DFT results

Within r²SCAN, tetragonal Be4BP (I41/amd, no. 141) is found to have a cell volume per atom of 10 Å3/atom.

Within r²SCAN+rVV10, tetragonal LaScC2 (I-4, no. 82) is found to have a formation enthalpy of -0.2 eV per atom.

monoclinic Ba3O2(O2) (P21/c, no. 14) was studied in r²SCAN, where its theoretical density equals 5.83 g/cm^3, its energy relative to competing phases equals 12 meV/atom and its cohesive energy Ec equals 4.96 eV per atom.

Co6RhPt (Pmma) was studied in r²SCAN, where its theoretical density equals 11.45 g/cm^3, its energy relative to competing phases equals 15 meV/atom, its cohesive energy Ec equals 4.99 eV per atom and its N(EF) equals 0.76 per eV per atom.

orthorhombic TaON (Pca21, no. 29) was studied in HSE06, where its cell volume per atom equals 10 Å3/atom. In the lab, TaON (P21/c) shows a volume of 10.76 Å³/atom (diffraction).

Within r²SCAN+rVV10, monoclinic Cu5GaO3S (P21/c, no. 14) is found to have a calculated band gap Eg of 0.2 eV.

Within r²SCAN, hexagonal BaNb2Co2As4 (P-6m2, no. 187) is found to have a net magnetic moment μ of 0.0 μB/atom.

Within r²SCAN, V4Ni2C (Fd-3m) (remark: the magnetic order is undecided) is found to have a net magnetic moment μ of 0.0 μB/atom.